Compound & Symmetry & Method & Bulk modulus [GPa] & observed \\
\hline
Sb2Ta5V & P-4m2 & r²SCAN & 196 & - \\
C16H14CdN6S4 & P-1 & r2SCAN+rVV10 & 16 & - \\
MnO8S2 & C2/m & r2SCAN+U+rVV10 & 24 & - \\
C9H15NO7S & P1 & r2SCAN+rVV10 & 15 & - \\
BiCu2F8K & I422 & r²SCAN & 64 & - \\
Ba3CaTa2O9 & P-3m1 & r²SCAN & 136 & - \\
Ir2O7Sr3 & P2/c & r²SCAN & 153 & Ir2O7Sr3 (I4/mmm): bulk modulus 157 GPa (298 K, synchrotron powder XRD in diamond anvil cell) \\
As2BaNi3 & C2/m & r²SCAN & 74 & - \\
Ba5LiNb4O15 & R-3m & r²SCAN & 132 & - \\
SnBi2Sb & R-3m & r2SCAN+rVV10 & 56 & - \\
Ag2Au2Zn7 & C2/m & r²SCAN & 114 & - \\
Cr2IrRu5 & Amm2 & r²SCAN & 258 & - \\
Fe3Hf4Mn & P4/mmm & r²SCAN & 124 & - \\
B4Co2Ti & Immm & r²SCAN & 287 & - \\
IrMoTaTi & F-43m & r²SCAN & 250 & - \\
Ag4Y3Zn2 & Amm2 & r²SCAN & 79 & - \\